Computed values

crystal & space group & case & theory & remark & result & experiment \\
\hline
CHfN$_3$Ti$_3$ & P4/mmm, #123 & under uniaxial strain of +1.5% in the [110] direction & DFT-HSE06 & - & volume 10.2 Å³/atom & - \\
Ag$_3$Au$_2$In$_2$Ni & Amm2, #38 & - & DFT-r2SCAN & - & density of states within about 0.2 eV of the Fermi level 0.357 states/eV per atom & - \\
NiPd$_2$ & Pnma, #62 & without spin polarization & DFT-PBEsol & - & density of states within about 0.4 eV of the Fermi level 2.027 states/eV per atom; energy relative to the ferromagnetic start 78.90 meV per Ni atom & - \\
Nb$_2$Ni$_3$S$_8$ & P-3m1, #164 & - & DFT (LDA) & not the ground state; doubtful: it includes the strain energy of another functional's geometry & formation energy -0.69 eV/atom & - \\
K2Hf2O5 & C2/m & - & HSE06+BSE & - & binding energy of the lowest direct exciton 0.777 eV; energy of the lowest bright exciton 4.394 eV; reflectance at 589 nm 8.183 %; refractive index at 589 nm 1.801 & - \\
SSe$_5$Ti$_2$V & P3m1, #156 & +3% shear deformation between [11-20] and [1-100] & DFT (LDA) & - & density of states within about 0.2 eV of the Fermi level 0.411 states/eV per atom; spin polarisation near the Fermi level 25.96 %; largest spin moment on one atom 1.052 μB & - \\
Al$_2$MgO$_6$Pb & R3, #146 & in the MgAl$_2$GeO$_6$ lattice & DFT-PBEsol & - & elastic constant C33 349.4 GPa; elastic constant C44 125.0 GPa; Poisson's ratio (Hill average) 0.299; longitudinal speed of sound in a polycrystal 7.848 km/s; transverse speed of sound in a polycrystal 4.200 km/s; elastic Debye temperature 668.8 K & - \\
RhSn$_2$ & I4/mcm, #140 & (110) biaxial strain, ε$_∥$ = +2%, ε$_⊥$ = 0 & MGGAC & - & density of states within about 0.2 eV of the Fermi level 0.404 states/eV per atom & - \\
TiIrSi & Pnma & - & MS1 & - & volume 14.4 Å³/atom & - \\
silver gallium telluride & P-4m2, #115 & - & PET-OMat-S (machine-learned potential) & - & volume 31.8 Å³/atom & AgGaTe2 (I-42d): volume 29.51 Å³/atom (diffraction) \\
AuIr$_5$ & Cmmm, #65 & - & CHGNet 0.3.0 (machine-learned potential) & - & volume 15.2 Å³/atom & - \\
Co$_2$IrSi$_5$Ti & P3m1, #156 & +0.5% (0001) biaxial strain & DFT-HSE06 & - & density of states within about 0.2 eV of the Fermi level 0.342 states/eV per atom & - \\
IrRuY & Imma, #74 & (001) biaxial strain, ε$_∥$ = -3.6%, ε$_⊥$ = 0 & PET-MAD-S 1.6 (machine-learned potential) & - & energy relative to the unstrained cell 57.30 meV/atom; mean in-plane stress, positive in tension -15.85 GPa & - \\
Nb5Ga2C3 & R-3m & - & DFT-r2SCAN & - & density of states within about 0.2 eV of the Fermi level 0.315 states/eV per atom & - \\
MgGa2Te4 & I422 & - & DFT (LDA) & - & density of states within about 0.2 eV of the Fermi level 0.113 states/eV per atom & - \\
S$_5$SnTeV$_2$ & P3m1, #156 & +1.5% (0001) biaxial strain & DFT (LDA) & - & net magnetic moment 0.06 μB/atom & - \\
Ga4Se3S & P63mc & +1.2% uniaxial strain along [1-100] & r²SCAN+D3(BJ) & - & lattice constant a 3.742 Å; density 4.757 g/cm³; mean distance to the nearest neighbour 2.421 Å; shortest distance from Se to its first shell of neighbours 2.445 Å; longest distance from Se to its first shell of neighbours 2.456 Å; mean transverse strain -0.248 % & - \\
Hg3Zn3S2Se4 & Cm & - & DFT-PBEsol & - & formation energy -0.42 eV/atom & - \\
ordered In$_{0.2}$Ga$_{0.8}$Sb$_{0.4}$As$_{0.6}$ & Imm2, #44 & - & DFT-r2SCAN & - & volume 26.3 Å³/atom & - \\
CuFeBr2I2 & P1 & +1% biaxial strain in the (001) plane & r²SCAN+rVV10 & - & volume 31.5 Å³/atom & - \\
Au$_6$In$_5$ & C2/m, #12 & under uniaxial strain of -4.5% in the [100] direction & DFT-r2SCAN & - & longest distance from Au to its first shell of neighbours 3.696 Å; mean transverse strain 2.209 % & - \\
Sc2FeAl4Ga2 & I4/mmm & on the lattice of Sc2FeAl4Si2 & DFT-PBEsol & - & bulk modulus 111 GPa & - \\
MoPdTi$_2$ & P4/mmm, #123 & - & DFT (LDA) & - & density of states within about 0.2 eV of the Fermi level 0.666 states/eV per atom; mean Fermi velocity 3.148 10⁵ m/s & - \\
Ru5Al2In & Cmmm & on the lattice of Ni5Al2In & PBEsol+DMFT & - & largest lasting moment of a d shell in the paramagnet 0.310 μB; largest instantaneous moment of a d shell 1.575 μB; mass enhancement of the quasiparticles 1.262 & - \\